Relaxed structures from a DFT study of Nb on Pb's site in PbZrO3 (Pbam)

They can include metastable forms and reference structures, such as a clean host or a free molecule. Learned potentials proposed many of the starting structures, and made any amorphous part.

A periodic cell (NbO48Pb15Zr16, charge +3), relaxed in r2SCAN with forces of up to 0.18 eV/Å left:
80
Lattice="-5.9157 0 8.2202 5.9157 0 8.2202 0 11.8259 0" pbc="T T T"
O 0.52 2.573 1.349
O -0.067 8.934 1.627
O -0.029 0.113 1.871
O -0.056 5.771 2.119
Zr -1.371 7.34 2.076
O 1.279 10.146 4.05
O -1.23 1.827 4.079
O 1.58 4.082 4.058
Pb 1.793 7.292 4.125
O -1.637 7.763 4.099
Pb -1.747 4.396 4.207
Pb 1.188 1.458 4.269
Pb -1.297 10.264 4.366
O -3.038 5.991 5.79
O 2.869 6.028 5.83
O -2.891 11.784 5.848
O -0.031 0.002 5.854
O 2.804 0.113 5.939
O -0.056 5.846 5.996
Zr 4.252 1.436 6.051
Zr 1.453 4.431 6.134
Zr -1.56 1.442 6.172
Zr -4.441 4.376 6.235
Zr -1.438 7.338 6.175
Zr 1.49 10.323 6.165
Zr -4.42 10.394 6.156
O 0.29 2.739 6.302
O -2.619 3.211 6.26
O 3.252 3.182 6.307
O -0.22 9.036 6.277
O 2.88 8.845 6.452
O -3.07 8.884 6.512
Nb -5.43 1.138 8.218
O 4.487 1.229 8.22
O -1.26 1.254 8.216
Pb 1.181 1.449 8.215
Pb -1.628 4.377 8.212
Pb 4.212 4.404 8.216
O 1.784 4.722 8.218
O -3.964 4.822 8.215
O -1.684 7.054 8.218
O 4.14 7.068 8.218
Pb 1.811 7.33 8.216
Pb -4.212 7.453 8.217
Pb 4.393 9.999 8.221
Pb -1.352 10.252 8.219
O 1.221 10.662 8.217
O -4.367 11.319 8.218
O -3.068 8.888 9.922
O 2.879 8.844 9.981
O 0.293 2.736 10.131
O 3.257 3.177 10.129
O -2.604 3.225 10.175
Zr -4.431 4.385 10.2
O -0.223 9.036 10.158
Zr -1.562 1.446 10.259
Zr 1.455 4.427 10.3
Zr -1.436 7.337 10.26
Zr 1.486 10.317 10.272
Zr -4.419 10.396 10.277
Zr 4.247 1.424 10.386
O -0.056 5.844 10.439
O 2.798 0.11 10.501
O -0.036 0.003 10.578
O -3.041 5.998 10.643
O 2.87 6.025 10.61
O -2.895 11.791 10.588
Pb -1.304 10.269 12.073
Pb 1.182 1.458 12.166
Pb -1.743 4.396 12.229
Pb 1.792 7.281 12.318
O -1.642 7.765 12.336
O -1.234 1.829 12.353
O 1.576 4.082 12.377
O 1.273 10.147 12.384
O -0.052 5.776 14.313
Zr -1.371 7.342 14.36
O -0.024 0.117 14.562
O -0.069 8.936 14.811
O 0.471 2.584 15.067

A periodic cell (NbO48Pb15Zr16, charge +1, atomic moments summing to 1.6 μB), relaxed in r2SCAN with forces of up to 0.20 eV/Å left:
80
Lattice="-5.9157 0 8.2202 5.9157 0 8.2202 0 11.8259 0" pbc="T T T"
O -0.186 9.065 1.763
Zr -1.417 1.503 1.98
Zr -1.377 7.404 2.025
Zr 1.445 4.436 2.05
O 0.156 2.865 2.203
O 0.054 5.961 2.203
O -0.023 0.013 2.551
Pb 1.408 1.484 3.903
Pb -1.707 4.453 3.985
O -1.784 1.753 4.133
O 1.75 4.106 4.14
O -1.634 7.653 4.108
O 1.295 10.005 4.091
Pb -1.129 10.39 4.087
Pb 1.796 7.383 4.188
O -0.093 11.793 5.827
O 3.042 5.864 5.862
O -2.729 5.605 5.954
O 0.152 6.029 6.006
Zr 4.332 1.48 6.106
Zr 1.411 4.433 6.149
Zr -4.41 10.219 6.127
Zr 1.519 10.335 6.135
O 2.927 11.815 6.133
Zr -1.529 1.445 6.152
Zr -1.421 7.347 6.151
O -3.102 0.029 6.256
O -0.027 2.942 6.348
O 2.761 8.706 6.349
O -3.139 8.668 6.423
O -0.187 8.976 6.405
O 3.031 3.009 6.53
O -3.204 2.66 6.739
Nb -4.713 1.211 7.253
Pb -1.797 4.424 8.148
Pb 1.73 7.407 8.143
Pb 4.692 10.399 8.146
O -1.142 1.118 8.241
O 5.02 1.192 8.196
Pb 1.234 1.51 8.191
Pb 4.141 4.39 8.155
O -4.161 4.822 8.247
O 1.737 4.803 8.222
O -1.745 7.021 8.241
O 4.128 7.084 8.226
Pb -1.227 10.296 8.174
O 1.17 10.643 8.207
O -4.744 10.955 8.21
Pb -4.188 7.388 8.277
O 3.136 3.054 9.956
O -3.124 8.81 10.013
O 0.229 2.799 10.12
O -2.754 3.129 10.091
O 2.713 8.675 10.148
O -0.221 9.062 10.133
Zr -4.39 10.403 10.22
Zr 1.548 10.391 10.231
O 2.953 0.046 10.276
Zr -1.506 1.5 10.254
Zr 1.45 4.459 10.258
Zr -1.425 7.39 10.282
O -2.977 0.042 10.546
O 0.066 5.968 10.455
O 3.019 5.865 10.622
O -0.002 11.818 10.621
O -2.934 5.935 10.656
Pb 1.544 1.547 12.12
Pb 1.804 7.46 12.103
Pb -1.193 10.377 12.126
O -1.537 1.807 12.34
O 1.73 4.019 12.339
Pb -1.783 4.444 12.265
O -1.592 7.759 12.349
O 1.354 10.022 12.329
O 0.025 0.025 14.148
O 0.085 5.939 14.275
Zr 1.431 4.433 14.385
Zr -1.391 7.363 14.379
O 0.096 2.862 14.603
O -0.137 8.986 14.751

A periodic cell (NbO48Pb15Zr16, charge -1), relaxed in r2SCAN with forces of up to 0.15 eV/Å left:
80
Lattice="-5.9157 0 8.2202 5.9157 0 8.2202 0 11.8259 0" pbc="T T T"
O -0.149 8.938 1.839
O 0.368 2.653 2
Zr 1.438 4.479 2.07
Zr -1.444 7.384 2.067
O -0.106 5.81 2.171
O -0.06 11.731 2.446
Pb -1.793 4.465 3.967
Pb 1.169 1.545 4.084
O -1.408 1.806 4.117
O 1.667 4.008 4.122
Pb 1.795 7.443 4.115
O -1.657 7.716 4.114
O 1.34 9.981 4.122
Pb -1.182 10.382 4.167
O -2.886 5.805 5.815
O 2.917 5.913 5.802
O -0.041 11.78 5.821
O -2.881 11.709 5.947
O 0.03 5.924 5.962
Zr 4.413 1.436 6.149
O 2.967 11.817 6.137
Zr -1.581 1.435 6.19
Zr 1.408 4.436 6.189
Zr -1.421 7.337 6.166
Zr -4.39 10.391 6.157
Zr 1.525 10.375 6.16
O 0.093 2.817 6.341
O -3.184 8.661 6.34
O 3.188 3.091 6.392
O 2.736 8.717 6.377
O -0.184 8.967 6.417
O -3.051 2.781 6.802
Nb -4.954 2.617 8.106
O -1.105 1.077 8.22
Pb 1.215 1.542 8.206
O 5.045 1.463 8.188
Pb -1.733 4.371 8.207
Pb 4.353 4.423 8.195
O 1.479 4.633 8.223
O -4.118 4.72 8.236
O -1.767 7.063 8.228
O 4.191 7.299 8.218
Pb 1.753 7.473 8.234
Pb -4.175 7.599 8.235
Pb 4.769 10.135 8.213
Pb -1.187 10.258 8.239
O -4.661 10.449 8.216
O 1.17 10.655 8.219
O -2.825 3.006 9.886
O 3.259 3.133 10.031
O -0.13 8.923 10.011
O 0.219 2.731 10.129
O -3.14 8.713 10.078
O 2.776 8.745 10.054
Zr -1.562 1.438 10.246
Zr 4.452 1.457 10.249
O 2.973 0.036 10.258
Zr 1.423 4.437 10.255
Zr -1.415 7.347 10.289
Zr -4.385 10.393 10.28
Zr 1.547 10.387 10.275
O -0.042 5.841 10.481
O -2.932 11.774 10.476
O 2.902 5.935 10.612
O -0.045 11.734 10.616
O -2.951 5.883 10.68
Pb 1.177 1.562 12.307
O -1.408 1.758 12.306
O 1.726 3.987 12.317
O -1.648 7.74 12.33
O 1.358 9.96 12.312
Pb -1.177 10.384 12.285
Pb -1.819 4.423 12.413
Pb 1.808 7.47 12.375
O -0.059 11.708 14.005
O -0.091 5.838 14.24
O 0.273 2.656 14.304
Zr 1.401 4.476 14.374
Zr -1.452 7.378 14.369
O -0.165 8.941 14.592

A periodic cell (NbO48Pb15Zr16, charge -1, atomic moments summing to 1.6 μB), relaxed in r2SCAN with forces of up to 0.21 eV/Å left:
80
Lattice="-5.9157 0 8.2202 5.9157 0 8.2202 0 11.8259 0" pbc="T T T"
O 0.381 2.64 1.94
O -0.114 8.922 1.875
Zr 1.458 4.507 2.088
Zr -1.425 7.394 2.068
O -0.13 5.775 2.16
O -0.069 11.726 2.479
Pb -1.769 4.431 3.934
Pb 1.145 1.504 4.116
O -1.405 1.813 4.098
O 1.646 4.047 4.107
O -1.673 7.686 4.12
O 1.372 9.981 4.121
Pb 1.775 7.431 4.238
Pb -1.183 10.367 4.203
O -2.845 5.767 5.847
O 2.925 5.925 5.849
O -0.006 11.801 5.797
O 0.072 5.962 5.95
O -2.837 11.67 5.967
O 3 11.769 6.071
Zr 4.395 1.436 6.165
Zr -1.594 1.461 6.173
Zr 1.438 4.437 6.169
Zr -1.419 7.327 6.179
Zr -4.388 10.401 6.169
Zr 1.525 10.37 6.169
O 0.106 2.812 6.285
O -3.2 8.645 6.344
O 2.7 8.685 6.344
O 3.114 3.021 6.448
O -0.218 8.995 6.396
O -3.042 2.829 6.586
Nb -5.152 2.551 8.12
O -1.146 1.179 8.22
O 4.963 1.199 8.208
Pb 1.218 1.621 8.184
Pb -1.703 4.363 8.193
Pb 4.342 4.397 8.182
O 1.364 4.549 8.217
O -4.069 4.591 8.246
O -1.756 7.026 8.227
O 4.215 7.392 8.221
Pb 1.784 7.475 8.236
Pb 4.766 10.163 8.21
O -4.684 10.415 8.218
O 1.192 10.639 8.219
Pb -4.17 7.63 8.254
Pb -1.186 10.253 8.259
O 3.271 3.138 10.018
O -3.06 8.794 10.009
O -0.097 8.882 9.986
O 2.773 8.739 10.118
Zr 4.42 1.417 10.249
O 0.293 2.683 10.19
O -2.603 3.211 10.162
Zr 1.425 4.452 10.239
O 2.929 0.045 10.317
Zr -1.547 1.433 10.262
Zr -1.429 7.363 10.294
Zr -4.385 10.399 10.302
Zr 1.525 10.385 10.275
O -3.006 0.045 10.443
O -0.124 5.768 10.484
O 2.887 5.944 10.559
O -0.086 11.709 10.609
O -3.032 5.965 10.655
Pb -1.764 4.337 12.213
Pb 1.17 1.58 12.305
O -1.386 1.746 12.324
O 1.716 4.037 12.309
Pb 1.807 7.537 12.32
O -1.636 7.723 12.333
O 1.354 9.961 12.32
Pb -1.185 10.364 12.385
O -0.023 11.742 13.993
O 0.196 2.75 14.305
Zr 1.467 4.495 14.324
O 0.013 5.904 14.304
Zr -1.42 7.351 14.368
O -0.215 9.002 14.537

A periodic cell (NbO48Pb15Zr16, charge -3), relaxed in r2SCAN with forces of up to 0.17 eV/Å left:
80
Lattice="-5.9157 0 8.2202 5.9157 0 8.2202 0 11.8259 0" pbc="T T T"
Zr 1.427 4.468 2.014
O -0.177 8.98 1.977
O 0.234 2.755 2.061
Zr -1.421 7.358 2.073
O -0.037 5.885 2.176
O -0.024 11.745 2.471
Pb -1.175 10.403 4.036
O -1.394 1.727 4.093
O 1.674 4.095 4.106
Pb 1.803 7.378 4.089
O -1.689 7.728 4.122
O 1.4 9.971 4.114
Pb 1.184 1.554 4.199
Pb -1.796 4.256 4.225
O -3.006 5.953 5.812
O -0.046 11.749 5.819
O 2.845 6.01 5.904
O -0.086 5.803 5.974
O 2.988 11.793 6.025
Zr -1.544 1.425 6.144
O 0.249 2.716 6.148
O -2.949 11.804 6.066
O -2.65 3.16 6.21
Zr 1.477 4.454 6.159
Zr -1.42 7.332 6.159
Zr -4.388 10.401 6.16
Zr 1.55 10.39 6.153
Zr 4.47 1.461 6.26
O 3.121 3.042 6.343
O -3.124 8.735 6.42
O 2.784 8.769 6.423
O -0.134 8.904 6.471
O 4.891 0.843 8.214
O -1.153 1.393 8.216
Pb 1.235 1.744 8.218
Nb -5.446 2.596 8.214
Pb -1.616 4.317 8.217
O 1.218 4.288 8.217
O -3.973 4.439 8.218
Pb 4.244 4.386 8.217
O -1.762 7.008 8.218
O 4.295 7.359 8.219
Pb 1.835 7.522 8.234
Pb -4.14 7.6 8.228
Pb -1.127 10.224 8.227
Pb 4.707 10.201 8.229
O -4.73 10.358 8.215
O 1.211 10.646 8.217
O -3.098 8.761 9.997
O 2.801 8.784 10.009
O -0.115 8.887 9.954
O 3.125 3.052 10.094
Zr 4.467 1.463 10.17
O -2.634 3.178 10.219
Zr -1.543 1.425 10.29
O 0.258 2.708 10.281
Zr 1.473 4.458 10.275
Zr -1.423 7.335 10.283
Zr -4.386 10.402 10.276
Zr 1.548 10.393 10.287
O -2.966 -0.001 10.37
O 2.97 11.811 10.402
O -0.109 5.785 10.452
O 2.831 6.022 10.516
O -3.027 5.974 10.616
O -0.057 11.743 10.609
Pb 1.189 1.554 12.233
Pb -1.79 4.26 12.214
O -1.395 1.737 12.335
O 1.668 4.098 12.326
O -1.689 7.732 12.315
O 1.398 9.966 12.319
Pb 1.802 7.384 12.375
Pb -1.181 10.402 12.418
O -0.007 11.76 13.951
O -0.014 5.91 14.256
O 0.226 2.763 14.37
Zr 1.426 4.469 14.421
Zr -1.423 7.36 14.368
O -0.204 9.005 14.451

A periodic cell (NbO48Pb15Zr16, charge -3, atomic moments summing to 1.5 μB), relaxed in r2SCAN with forces of up to 0.15 eV/Å left:
80
Lattice="-5.9157 0 8.2202 5.9157 0 8.2202 0 11.8259 0" pbc="T T T"
O -0.155 8.955 1.933
Zr -1.438 1.468 2.015
Zr 1.407 4.439 2.054
Zr -1.413 7.362 2.078
O 0.313 2.668 2.187
O -0.027 5.882 2.239
O -0.058 11.704 2.439
O -1.556 1.696 4.1
O 1.733 4.066 4.146
Pb 1.803 7.374 4.058
O -1.673 7.734 4.125
O 1.388 9.981 4.12
Pb -1.157 10.408 4.065
Pb 1.324 1.604 4.187
Pb -1.751 4.305 4.297
O -2.993 5.928 5.799
O 2.843 6.018 5.875
O -0.071 11.72 5.853
O -0.089 5.789 5.972
Zr -1.522 1.429 6.149
O 0.249 2.708 6.056
O -2.951 11.808 6.102
O 2.99 11.8 6.069
O -2.648 3.179 6.247
Zr 1.497 4.455 6.191
Zr -1.412 7.339 6.163
Zr -4.381 10.404 6.163
Zr 1.563 10.398 6.157
O -3.128 8.72 6.4
O 3.093 3.01 6.458
O 2.816 8.785 6.455
O -0.109 8.883 6.479
O 4.844 1.036 8.215
O -1.15 1.456 8.218
Pb 1.267 1.747 8.223
Nb -5.5 2.677 8.215
O 1.027 4.209 8.217
Pb -1.654 4.323 8.219
Pb 4.141 4.44 8.219
O -4.156 4.494 8.217
O -1.771 7.029 8.216
O 4.326 7.287 8.217
Pb 1.846 7.546 8.23
Pb -4.163 7.602 8.227
Pb -1.11 10.239 8.223
Pb 4.725 10.234 8.232
O -4.714 10.382 8.216
O 1.21 10.631 8.216
O -0.094 8.869 9.948
O 3.096 3.018 9.98
O -3.107 8.741 10.021
O 2.832 8.802 9.97
O -2.639 3.193 10.183
Zr 1.494 4.46 10.244
O -2.967 0 10.334
Zr -1.523 1.43 10.289
Zr -1.415 7.341 10.274
Zr -4.379 10.404 10.275
Zr 1.56 10.4 10.281
O 0.258 2.7 10.375
O 2.974 11.815 10.36
O -0.107 5.775 10.456
O 2.828 6.033 10.541
O -3.008 5.943 10.633
O -0.082 11.713 10.577
Pb -1.752 4.311 12.139
Pb 1.327 1.606 12.248
O -1.56 1.705 12.331
O 1.731 4.071 12.286
O -1.674 7.734 12.309
O 1.391 9.976 12.312
Pb 1.805 7.381 12.402
Pb -1.162 10.405 12.389
O -0.042 11.717 13.981
O 0.311 2.673 14.244
O -0.011 5.899 14.196
Zr -1.435 1.467 14.416
Zr 1.408 4.439 14.38
Zr -1.414 7.364 14.363
O -0.173 8.973 14.49

A periodic cell (NbO48Pb15Zr16, charge -2, atomic moments summing to 0.8 μB), relaxed in r2SCAN with forces of up to 0.20 eV/Å left:
80
Lattice="-5.9157 0 8.2202 5.9157 0 8.2202 0 11.8259 0" pbc="T T T"
O -0.159 8.956 1.937
Zr 1.442 4.454 2.047
O 0.252 2.715 2.062
O -0.061 5.837 2.135
Zr -1.417 7.351 2.075
O -0.065 11.718 2.439
O -1.433 1.747 4.104
O 1.711 4.056 4.127
Pb 1.81 7.402 4.103
O -1.673 7.716 4.115
O 1.367 9.974 4.112
Pb -1.165 10.359 4.06
Pb 1.194 1.543 4.198
Pb -1.763 4.279 4.251
O -3.001 5.947 5.79
O -0.066 11.736 5.815
O 2.841 6.012 5.917
O 2.94 0.015 6.008
O -0.089 5.789 5.968
O 0.268 2.697 6.14
O -2.964 11.815 6.062
Zr -1.543 1.422 6.163
Zr 4.439 1.434 6.193
O -2.64 3.173 6.245
Zr 1.474 4.451 6.162
Zr -1.418 7.328 6.163
Zr -4.385 10.398 6.164
Zr 1.542 10.383 6.156
O 3.172 3.069 6.449
O -3.12 8.73 6.403
O 2.795 8.781 6.402
O -0.134 8.904 6.461
O 4.83 1.071 8.215
O -1.152 1.384 8.217
Pb 1.28 1.758 8.219
Nb -5.345 2.589 8.216
Pb -1.626 4.338 8.219
O 1.224 4.315 8.216
Pb 4.228 4.45 8.22
O -4.055 4.498 8.217
O -1.763 7.009 8.217
O 4.29 7.388 8.217
Pb 1.829 7.548 8.234
Pb -4.151 7.601 8.228
Pb 4.728 10.14 8.229
Pb -1.136 10.217 8.227
O -4.72 10.381 8.216
O 1.211 10.633 8.216
O 3.178 3.079 9.986
O -3.095 8.755 10.014
O 2.814 8.801 10.021
O -0.115 8.886 9.964
Zr 4.437 1.435 10.24
O -2.629 3.187 10.186
Zr -1.544 1.423 10.273
O 0.277 2.689 10.29
Zr 1.47 4.456 10.271
Zr -1.422 7.33 10.277
Zr -4.383 10.399 10.274
Zr 1.54 10.385 10.284
O -2.979 0.009 10.374
O 2.922 0.032 10.422
O -0.112 5.769 10.459
O 2.823 6.029 10.496
O -3.02 5.966 10.64
O -0.077 11.729 10.615
Pb 1.198 1.542 12.234
Pb -1.763 4.285 12.187
O -1.433 1.755 12.327
O 1.711 4.061 12.304
O -1.673 7.719 12.319
O 1.368 9.97 12.322
Pb 1.813 7.41 12.369
Pb -1.171 10.357 12.394
O -0.05 11.73 13.985
O -0.04 5.857 14.294
O 0.247 2.723 14.37
Zr 1.443 4.454 14.387
Zr -1.418 7.352 14.365
O -0.18 8.974 14.487

A periodic cell (NbO48Pb15Zr16, charge -2, atomic moments summing to 2.3 μB), relaxed in r2SCAN with forces of up to 0.19 eV/Å left:
80
Lattice="-5.9157 0 8.2202 5.9157 0 8.2202 0 11.8259 0" pbc="T T T"
O -0.147 8.945 1.946
O 0.351 2.638 2.14
Zr 1.435 4.469 2.087
Zr -1.419 7.356 2.084
O -0.065 5.838 2.184
O -0.073 11.702 2.451
O -1.436 1.747 4.093
O 1.692 4.086 4.131
Pb 1.804 7.43 4.103
O -1.684 7.709 4.123
O 1.376 9.978 4.12
Pb -1.159 10.364 4.075
Pb 1.223 1.567 4.155
Pb -1.738 4.295 4.277
O -3.021 5.943 5.823
O -0.076 11.722 5.839
O 2.829 6.026 5.896
O -0.108 5.778 5.964
O -2.97 0.009 6.053
O 2.966 0.001 6.056
O 0.258 2.703 6.118
Zr -1.53 1.435 6.158
Zr 4.427 1.446 6.176
O -2.627 3.191 6.218
Zr 1.478 4.455 6.178
Zr -1.417 7.337 6.171
Zr -4.388 10.415 6.155
Zr 1.549 10.389 6.162
O 3.137 3.052 6.433
O -3.116 8.741 6.39
O 2.802 8.782 6.41
O -0.121 8.892 6.46
O 4.878 1.057 8.215
O -1.176 1.413 8.218
Pb 1.257 1.757 8.221
Nb -5.412 2.568 8.215
Pb -1.636 4.328 8.221
O 1.135 4.278 8.217
O -4.106 4.423 8.218
Pb 4.238 4.42 8.219
O -1.761 7.034 8.217
O 4.312 7.385 8.217
Pb 1.835 7.544 8.233
Pb -4.163 7.66 8.226
Pb 4.725 10.128 8.23
Pb -1.128 10.214 8.226
O -4.699 10.364 8.216
O 1.206 10.62 8.216
O 3.142 3.061 10.004
O -3.092 8.764 10.026
O 2.822 8.802 10.009
O -0.102 8.875 9.963
O -2.618 3.203 10.214
Zr -1.532 1.436 10.28
Zr 4.426 1.447 10.257
O 0.266 2.695 10.313
Zr 1.474 4.459 10.257
Zr -1.421 7.339 10.269
Zr -4.386 10.416 10.283
Zr 1.547 10.391 10.276
O -2.984 0.026 10.385
O 2.951 0.015 10.371
O -0.132 5.757 10.463
O 2.809 6.045 10.515
O -3.039 5.96 10.609
O -0.087 11.715 10.59
Pb -1.74 4.303 12.161
Pb 1.226 1.569 12.277
O -1.436 1.753 12.339
O 1.691 4.091 12.301
O -1.681 7.71 12.31
O 1.378 9.975 12.312
Pb 1.803 7.437 12.37
Pb -1.164 10.362 12.379
O -0.06 11.712 13.972
O -0.045 5.856 14.246
O 0.35 2.641 14.292
Zr 1.436 4.467 14.349
Zr -1.418 7.358 14.357
O -0.165 8.961 14.477

A periodic cell (NbO48Pb15Zr16, atomic moments summing to 0.8 μB), relaxed in r2SCAN with forces of up to 0.13 eV/Å left:
80
Lattice="-5.9157 0 8.2202 5.9157 0 8.2202 0 11.8259 0" pbc="T T T"
O -0.185 9.077 1.801
Zr 1.425 4.43 2.049
Zr -1.384 7.421 2.023
O 0.117 2.88 2.202
O 0.033 5.959 2.218
O 0.01 0.047 2.565
Pb 1.417 1.471 3.88
Pb -1.694 4.471 3.987
O -1.808 1.75 4.139
O 1.721 4.136 4.142
O -1.633 7.668 4.109
O 1.307 10.01 4.084
Pb -1.123 10.38 4.053
Pb 1.803 7.396 4.185
O -0.081 11.806 5.816
O -2.74 5.63 5.933
O 3.032 5.866 5.864
O 0.144 6.028 6.004
O 2.915 0.014 6.103
Zr 4.36 1.484 6.111
Zr -4.414 10.197 6.142
Zr 1.524 10.348 6.125
Zr -1.514 1.436 6.156
Zr 1.41 4.438 6.157
Zr -1.419 7.36 6.151
O -3.077 0.001 6.257
O 2.772 8.716 6.334
O -0.034 2.946 6.376
O -3.125 8.656 6.445
O -0.177 8.98 6.388
O 3.024 3.01 6.517
O -3.192 2.684 6.77
Nb -4.712 1.258 7.085
Pb 4.168 4.375 8.136
Pb 1.722 7.408 8.146
Pb 4.672 10.47 8.099
O -1.162 1.093 8.232
O 4.983 1.159 8.191
Pb 1.225 1.531 8.199
Pb -1.778 4.412 8.197
O 1.727 4.825 8.223
O -1.73 7.017 8.244
O 4.121 7.09 8.233
Pb -1.204 10.311 8.201
O 1.185 10.626 8.199
O -4.72 10.963 8.199
O -4.155 4.848 8.259
Pb -4.181 7.399 8.278
O 3.127 3.052 9.905
O 0.112 2.901 9.956
O -3.106 8.829 10.013
O -2.783 3.115 10.138
O -0.181 9.014 10.133
Zr 4.471 1.489 10.197
O 2.691 8.64 10.159
Zr -4.39 10.422 10.198
Zr 1.569 10.399 10.235
O 3.113 11.71 10.164
Zr -1.493 1.502 10.251
Zr 1.446 4.423 10.255
Zr -1.412 7.389 10.282
O 0.075 5.961 10.47
O -0.054 11.755 10.531
O -2.984 0.059 10.583
O -2.935 5.931 10.652
O 3.012 5.856 10.658
Pb 1.789 7.441 12.083
Pb -1.194 10.397 12.13
Pb 1.536 1.54 12.321
O -1.396 1.801 12.34
Pb -1.799 4.462 12.262
O -1.598 7.745 12.349
O 1.374 10.067 12.33
O 1.683 3.99 12.352
O -0.088 11.69 14.206
O 0.076 5.936 14.269
Zr 1.437 4.463 14.399
Zr -1.393 7.371 14.386
O 0.042 2.973 14.774
O -0.074 8.897 14.766

A periodic cell (NbO48Pb15Zr16, atomic moments summing to 2.2 μB), relaxed in r2SCAN with forces of up to 0.17 eV/Å left:
80
Lattice="-5.9157 0 8.2202 5.9157 0 8.2202 0 11.8259 0" pbc="T T T"
O -0.178 9.062 1.762
Zr -1.374 7.419 2.028
Zr 1.436 4.43 2.052
O 0.11 2.9 2.243
O 0.056 5.966 2.219
O -0.016 0.029 2.546
Pb 1.4 1.467 3.946
Pb -1.702 4.455 3.984
O -1.811 1.76 4.139
O 1.759 4.102 4.141
O -1.616 7.69 4.102
O 1.288 9.999 4.091
Pb -1.145 10.4 4.077
Pb 1.812 7.381 4.153
O -0.093 11.791 5.801
O -2.8 5.708 5.888
O 3.017 5.885 5.86
O 0.123 6.004 5.986
O 2.851 0.048 6.102
Zr 4.326 1.483 6.11
Zr 1.418 4.442 6.15
Zr 1.508 10.34 6.132
O -3.078 0.021 6.208
Zr -1.523 1.455 6.158
Zr -1.421 7.344 6.154
O 0.028 2.907 6.341
O -3.117 8.687 6.423
O 2.8 8.75 6.368
O -0.175 8.977 6.416
O 3.047 3.038 6.521
O -3.056 2.805 6.742
Nb -4.711 1.188 7.196
Pb 1.747 7.422 8.146
Pb 4.702 10.41 8.078
O -1.131 1.12 8.238
O 4.946 1.253 8.194
Pb 1.251 1.495 8.192
Pb -1.798 4.327 8.182
Pb 4.147 4.379 8.162
O 1.745 4.811 8.225
O -1.731 7.054 8.239
O 4.125 7.064 8.233
Pb -1.226 10.279 8.181
O 1.169 10.665 8.208
O -4.705 10.908 8.208
O -4.171 4.828 8.256
Pb -4.171 7.39 8.26
O 3.128 3.067 9.959
O -3.126 8.8 10.033
O 0.184 2.833 10.085
O -2.739 3.143 10.099
O 2.71 8.67 10.14
O -0.204 9.041 10.097
Zr 4.49 1.5 10.191
Zr -4.391 10.402 10.215
Zr 1.544 10.39 10.241
O 2.971 0.021 10.273
Zr -1.507 1.478 10.256
Zr 1.444 4.448 10.255
Zr -1.413 7.386 10.276
O 0.085 5.976 10.482
O -2.97 0.024 10.575
O 3.021 5.866 10.646
O -0.026 11.801 10.613
O -2.939 5.94 10.665
Pb 1.818 7.428 12.135
Pb 1.584 1.569 12.198
Pb -1.229 10.411 12.154
O -1.532 1.794 12.337
O 1.736 3.998 12.337
Pb -1.781 4.434 12.255
O 1.346 10.039 12.33
O -1.585 7.755 12.351
O -0.166 11.663 14.219
O 0.058 5.907 14.272
Zr 1.502 10.214 14.347
Zr 1.447 4.438 14.399
Zr -1.39 7.35 14.377
O 0.115 2.854 14.525
O -0.082 8.9 14.792

A periodic cell (NbO48Pb15Zr16, charge +2, atomic moments summing to 0.8 μB), relaxed in r2SCAN:
80
Lattice="-5.9157 0 8.2202 5.9157 0 8.2202 0 11.8259 0" pbc="T T T"
O 0.32 2.64 1.475
O -0.074 8.94 1.629
O 0.021 0.1 1.831
Zr 1.408 4.322 1.981
O -0.056 5.795 2.115
Zr -1.385 7.349 2.067
O -1.214 1.799 4.089
O 1.557 4.098 4.059
Pb 1.781 7.263 4.084
O -1.635 7.768 4.094
O 1.29 10.149 4.06
Pb -1.791 4.404 4.218
Pb 1.2 1.499 4.305
Pb -1.258 10.274 4.357
O -3.028 5.979 5.797
O 2.86 6.031 5.806
O -0.006 0.011 5.877
O -2.856 11.751 5.853
O 2.858 0.109 5.975
O -0.058 5.862 5.991
Zr 4.313 1.495 6.093
Zr 1.437 4.451 6.149
Zr -1.56 1.44 6.169
Zr -1.44 7.349 6.17
Zr -4.391 10.364 6.16
Zr 1.532 10.35 6.156
O 0.274 2.75 6.301
O -2.664 3.18 6.267
O 3.215 3.195 6.254
O -0.217 9.051 6.272
O -3.08 8.833 6.477
O 2.885 8.847 6.481
Nb -5.362 1.018 8.218
O -1.245 1.24 8.217
O 4.458 1.355 8.217
Pb 1.197 1.453 8.214
Pb 4.236 4.338 8.216
Pb -1.694 4.382 8.217
O 1.765 4.708 8.218
O -4.012 4.796 8.217
O -1.691 7.05 8.218
O 4.128 7.035 8.218
Pb -4.206 7.408 8.218
Pb 1.819 7.385 8.217
Pb 4.452 10.096 8.216
Pb -1.285 10.274 8.217
O 1.213 10.659 8.217
O -4.284 11.178 8.217
O -3.076 8.836 9.961
O 2.887 8.849 9.953
O 0.281 2.745 10.135
O -2.658 3.185 10.167
O 3.221 3.2 10.184
O -0.212 9.046 10.163
Zr -1.561 1.44 10.263
Zr 4.313 1.493 10.34
Zr 1.438 4.451 10.285
Zr -1.439 7.349 10.265
Zr 1.532 10.349 10.278
Zr -4.391 10.364 10.273
O -0.062 5.855 10.444
O 2.853 0.114 10.457
O -0.01 0.008 10.558
O -3.03 5.98 10.638
O 2.857 6.034 10.628
O -2.863 11.76 10.584
Pb 1.198 1.502 12.123
Pb -1.258 10.274 12.076
Pb -1.789 4.406 12.215
O -1.215 1.8 12.345
O -1.635 7.767 12.342
O 1.558 4.101 12.375
Pb 1.78 7.261 12.356
O 1.29 10.15 12.374
O -0.053 5.797 14.318
Zr -1.386 7.347 14.369
Zr 1.407 4.319 14.455
O 0.021 0.099 14.606
O -0.075 8.94 14.806
O 0.313 2.641 14.955
